AgCuGa2Se4 (I-4) by DD-r²SCANH with spin-orbit coupling -> minimum direct energy gap less the fundamental gap with the dielectric-dependent hybrid DD-r²SCANH 0.00 eV
GdBiFe₂O₆ (No. 6) by r2SCAN -> mass per unit volume 7.78 g/cm^3, atomisation energy per atom 5.30 eV atom⁻¹
Tl2Ni2O7 (Fd-3m), (211) surface, no spin by r²SCAN+U -> IP 6.36 eV
SiO2 (C2/m) by r2SCAN -> V/N 11.9 Å^3/atom [experiment: SiO2 (P3121): volume 12.58 Å³/atom (diffraction)]
TlCu₃O₂ (No. 164), temperature: 300 by Boltzmann equation in PET-MAD, on a structure that the potential relaxed and DFT didn't -> average fractional linewidth Γ/ω at T = 300 K from the phonon BTE with an ML potential 13.52 %
Ru₄GaGe₃ (No. 146) by r²SCAN+rVV10 -> bulk modulus B0 205 GPa
CsCoO₂ (No. 122) by r²SCAN+U -> theoretical min. direct gap 1.60 eV, theoretical band gap including spin-orbit coupling 1.56 eV
MgZnSiO₄ (No. 62) by r2SCAN -> V/N 10.4 Å^3/atom